Calculated properties

Calculations on WMoSeTe3 [P3m1] with MACE-MPA-0 (machine-learned potential) (remark: doubtful: it includes the strain energy of another functional's geometry) yield a formation energy of -0.28 eV/atom.
Calculations on ordered Ga0.5In0.5N [No. 8] with GGA-PBE yield a formation energy of -0.15 eV/atom.
With r²SCAN, we obtain for Sc2MnGeTe5 [No. 156] (remark: doubtful: it includes the strain energy of another functional's geometry) a formation energy of -0.88 eV/atom.
Calculations on Pb3Ge5 [No. 6] with rev-vdW-DF2 (remark: doubtful: it includes the strain energy of another functional's geometry) yield a formation energy of 0.28 eV/atom.
With GGA-PBE, we obtain for LuAlO3 [No. 155] a formation energy of -3.21 eV/atom.
Calculations on Co2Cu [No. 164] with GGA-PBE (remark: doubtful: it includes the strain energy of another functional's geometry) yield a formation energy of 0.10 eV/atom.
Calculations on Sn5Sb [No. 8] with GGA-PBE yield a formation energy of 0.04 eV/atom.
Calculations on Nb3AsP2 [No. 8] with GGA-PBE (remark: doubtful: it includes the strain energy of another functional's geometry) yield a formation energy of -0.91 eV/atom.
Calculations on Li2TaNbS6 [No. 146] with PW91 yield a formation energy of -0.96 eV/atom.
With DFT-LDA, we obtain for CdMnS2 [R3m] (remark: not the ground state; doubtful: it includes the strain energy of another functional's geometry) a formation energy of -0.42 eV/atom.
With GGA-PBE, we obtain for Na3Cu3NAs [Pmmm] a formation energy of 0.27 eV/atom.
Calculations on GaAl2N2As [No. 4] with vdW-DF-cx (remark: doubtful: it includes the strain energy of another functional's geometry) yield a formation energy of -0.79 eV/atom.
As measured, MgPt (P213) has a formation enthalpy of -157 kJ/mol, or -0.816 eV per atom (give or take 0.022, at 298 K, by solution calorimetry). With GGA-PBEsol, we obtain for MgPt [P213] a formation energy of -0.66 eV/atom.
Calculations on NdNi9Sn4 [No. 140] with GGA-PBE yield a formation energy of -0.27 eV/atom.
Calculations on ordered CdTe0.5S0.5 [No. 123] with PET-OMat-S (machine-learned potential) yield a formation energy of -0.31 eV/atom.
Calculations on LaHf2TaO8 [No. 82] with r²SCAN yield a formation energy of -3.62 eV/atom.